crystal  symmetry  system  theory  theoretical band gap [eV]  experiment
ScGaN₂  R3̄m, No. 166  biaxial ε∥ = -1%, (0001) plane  LDA  1.32  -
GaAlO₃  R3m, No. 160  biaxial ε∥ = +0.5%, (0001) plane  rev-vdW-DF2  1.96  GaAlO3 (alloy, R-3c): band gap = 6.45 eV (film, XPS energy-loss onset)